Task: estimate the DD-r2SCANH with spin-orbit coupling result for ZnIn2SiAs4 (I-4, #82).
Answer: computed bandgap 0.98 eV

Q: What does r2SCAN with the RPA's correction give for Sr3Pd4H12 (Im-3m, #229)?
A: The average E_f of a set of vacancies after RPA correction is 0.69 eV.

Q: What does r2SCAN+rVV10 give for SrS2 (Pa-3)?
A: The density is 3.01 g/cm3, the energy relative to competing phases is 98 meV/atom and the E_coh is 4.26 eV/atom.

Task: estimate the r²SCAN result for Ru9Pt8Cu6Au4 (Cm).
Answer: net magnetic moment μ 0.00 μ_B/atom

Q: What does r²SCAN give for CsSc6Se8 (P2/m, #10)?
A: The modulus of elasticity in shear is 23 GPa and the elastic modulus is 58 GPa.

Q: What does r²SCAN give for Ti4GaC3 MAX phase?
A: The net magnetic moment μ is 0.00 μ_B/atom.

Q: What does r²SCAN give for Y5MnGa3 (P63/mcm, #193)?
A: The K0 is 61 GPa.

Q: What does r²SCAN give for half-Heusler MgNiBi?
A: The cell volume per atom is 19.9 Å3/atom.

Q: What does r²SCAN give for ErPt5Al2 (I4/mmm)?
A: The ΔEf is -1.18 eV/atom.

Task: estimate the HSE06 result for CdSbP (C2, #5).
Answer: computed minimum direct energy gap 1.36 eV and bandgap calculated with spin–orbit coupling (SOC) 0.74 eV

Q: What does r2SCAN+rVV10 give for the (110) surface of BaSnSb2 (I4/mcm)?
A: The E_surf is 0.60 J m⁻².

Task: estimate the r²SCAN result for Fe3Si (Pm-3n, #223).
Answer: modulus of elasticity in shear 103 GPa and elastic modulus 259 GPa
Measurements on Fe3Si (Fm-3m) find a shear modulus of 88 GPa (experimental value quoted from Rausch and Kayser) and a Young's modulus of 203.07 GPa.

Task: estimate the r²SCAN result for the (201) facet of TcGe (P213, #198).
Answer: E_surf 1.97 J m⁻²

Task: estimate the r2SCAN+rVV10 result for a neutral vacancy on the tellurium sublattice in Al2SbTe (P-3m1, #164).
Answer: net moment change per monovacancy (ΔM_vac) 0.74 μB

Q: What does r²SCAN give for ScAsSe (P4/nmm, #129)?
A: The average surface energy of the equilibrium crystal shape is 0.50 J m⁻², the relative area of the most exposed facet family in the Wulff construction is 41 %, the ECS flatness is 1.55, the elongation of the equilibrium crystal habit is 1, the Wulff shape sphericity Ψ is 0.89 and the formation energy at a particle size of 5 nm is -1.302 eV/atom.

Task: estimate the r²SCAN result for the (100) facet of MnFeCo2 (P4/mmm, #123).
Answer: adsorption energy E_ads of O at the r2SCAN level -1.02 eV

Q: What does r2SCAN+rVV10 give for the (001) surface of Zr4Ti2TaMoSe16 (C2/m)?
A: The E_surf is 0.18 J m⁻².

Task: estimate the r2SCAN+U result for Ni13Ir2O16 (R-3m, #166).
Answer: cell volume per atom 9.7 Å3/atom

Q: What does r²SCAN give for Cu3GaAl8O15 (Cm)?
A: The computed bandgap is 2.57 eV.

Task: estimate the r²SCAN result for Na4Al3Ge3O12(OH) (R3c, #161).
Answer: density 2.84 g/cm3, energy relative to competing phases 14 meV/atom and E_coh 5.06 eV/atom

Task: estimate the r2SCAN+rVV10 result for the (01-13) facet of Sr2CaO3 (P-3m1, #164).
Answer: E_surf 0.95 J m⁻²

Task: estimate the r²SCAN result for Ca3Co2PdN2 (P-4m2).
Answer: net magnetic moment μ 0.00 μ_B/atom

Q: What does r²SCAN give for ZrGe (Fm-3m, #225)?
A: The density is 6.65 g/cm3, the energy relative to competing phases is 20 meV/atom, the E_coh is 5.64 eV/atom and the total DOS at the Fermi energy is 0.20 per eV per atom.

Task: estimate the DD-RSH-CAM with spin-orbit coupling result for Bi2WO6 (C2/m).
Answer: computed bandgap 3.64 eV

Q: What does r²SCAN give for Ba4Hf2MoO10 (I4/mmm, #139) (spin polarization neglected)?
A: The cell volume per atom is 15.0 Å3/atom.

Q: What does r²SCAN give for RbYU2O8 (R-3m, #166)?
A: The average surface energy of the equilibrium crystal shape is 0.57 J m⁻², the relative area of the most exposed facet family in the Wulff construction is 74 %, the ECS flatness is 1, the elongation of the equilibrium crystal habit is 1, the Wulff shape sphericity Ψ is 0.85 and the formation energy at a particle size of 5 nm is -3.267 eV/atom.

Task: estimate the r²SCAN result for Ti3Re2NiCu3 (I4mm).
Answer: transport spin polarisation Pt (negative for minority spin) 0.00 %, lowest plasma frequency ωp along any direction 1.26 eV, ωp (maximum over directions) 3.54 eV, resistivity–mean free path product 15.4 10⁻¹⁶ Ω m², product of bulk resistivity and mean free path along the most favourable axis 10.8 10⁻¹⁶ Ω m² and highest ρλ among the transport axes 99.8 10⁻¹⁶ Ω m²

Task: estimate the r²SCAN result for Sr2GdOsO6 (C2/m, #12).
Answer: site magnetic moment (max.) 6.82 μB, spontaneous magnetization 0.00 T and energy change from FM to the most stable non-FM ordering -41 meV per magnetic atom

Task: estimate the r²SCAN result for the (0001) facet of Zr3SiS4 (R-3m, #166).
Answer: E_surf 0.04 J m⁻²

Q: What does r2SCAN+rVV10 give for the (101) facet of ZnTiN2 (P21, #4)?
A: The E_surf is 1.71 J m⁻².

Task: estimate the HSE06 result for LiInF4 (Pbcn, #60).
Answer: computed bandgap 6.63 eV

Q: What does r²SCAN give for the (100) facet of ScTi5N3 (C2/m, #12)?
A: The workfunction is 3.08 eV.